1. ZrCoAs (Pnma): r2SCAN meta-GGA (remark: the magnetic order is undecided) maximum local magnetic moment 0.47 μ_B, magnetic polarization J 0.00 T, absolute value of the spin polarization at EF 0.00 %, ferromagnetic stabilization energy relative to the lowest competing magnetic order -2 meV per magnetic atom
2. Th2CBr (R-3m): r2SCAN+rVV10 (remark: with spin-orbit coupling) energy relative to competing phases 31 meV/atom
3. Pt3AgSn4(010) surface (Cmce): r2SCAN meta-GGA surface energy σ 0.9 J/m2
4. MoTcO6 (Fm-3m): r2SCAN meta-GGA G-modulus 125 GPa, Young's modulus 318 GPa
5. Ti6Fe5In2 (Cmmm): r2SCAN meta-GGA ΔHf -0.2 eV atom⁻¹
6. K2CaOsO6 (Fm-3m): r2SCAN meta-GGA ΔHf -1.9 eV atom⁻¹
7. Li2Cr2O7 (C2/c): r2SCAN meta-GGA bulk modulus K 36 GPa
8. 3R-MoTe2: optB86b-vdW ΔHf -0.2 eV atom⁻¹; vs observed: MoTe2 (P21/m): formation enthalpy -0.2902 eV/atom (powder, 298.15 K, quoted from O'Hare and Hope)